DFT results

M06 gives AuIn5S4Se4 (P-42m) a calculated band gap of 1.7 eV.

WC gives monoclinic ZrO2 (P21/c) (+2.25% shear strain between [100] and [010]) a calculated band gap of 3.7 eV. In experiments on unstrained ZrO2 (P21/c), the band gap is 5.5 eV.

DD-r2SCANH gives C8H4N2S2 (#14) (at a pressure of 6 GPa) a calculated smallest direct gap of 4.151 eV.

optB88-vdW predicts that NaP3O8 (#12) (under uniaxial strain of -3% in the [001] direction) has a calculated band gap of 4.9 eV.

MS-PBEl gives CrRu3 (#221) a volume of 13 Å³ per atom.

BLYP gives Na2Li2MgZnTe4 (#8) a hole mass (harmonic mean over directions) of 0.549 m_e.

MEAM (force field) gives L12 PtCo3 (under biaxial strain of -2.4% in the (110) plane) an energy relative to the unstrained cell of 18.19 meV/atom and a mean in-plane stress, positive in tension of -10.79 GPa.

HSE06 hybrid DFT predicts that AgMgPS2O2 (#5) has a calculated band gap of 3.7 eV.

DFT (PBEsol) gives Sc4RhAu2Ga (#166) an energy of formation of -0.8 eV per atom.

PET-OMat-S+D3(BJ) (machine-learned potential) predicts that C56H62Si2 (#2) (remark: doubtful: the cell isn't fully relaxed) has a volume of 9 Å³ per atom. Experimentally, C56H62Si2 (P-1) has a volume of 9.25 Å³/atom (100 K, diffraction).

PET-OMat-S (machine-learned potential) predicts that SnSi4C5 (#160) (remark: without LO-TO splitting) has a top optical phonon of 913 cm⁻¹.

r2SCAN meta-GGA predicts that Mn2IrCo2PdGa2 (#115) has a net moment of 1.2 μB per atom.

DFT (PBEsol) predicts that CrPd5As (P4/mmm) (remark: not the ground state) has a volume of 15 Å³ per atom.

DFT (PBEsol) predicts that Co3CuAl3 (#160) (under uniaxial strain of +1.5% in the [0001] direction) (remark: doubtful) has a volume of 12 Å³ per atom.

r2SCAN meta-GGA gives TbPtC2 (#38) (under uniaxial strain of -1% in the [100] direction) (remark: doubtful: the cells may be in different spin or electronic states, so their differences needn't come from the stated change) a net moment of 1.5 μB per atom.

DFT (PBEsol) predicts that Ru3Ni2Co2 (#166) (with the lattice vectors of Ru3Rh2Co2) has a density of states within about 0.2 eV of the Fermi level of 1.346 states/eV per atom, a spin polarisation near the Fermi level of -46.57 % and a largest spin moment on one atom of 1.693 μB.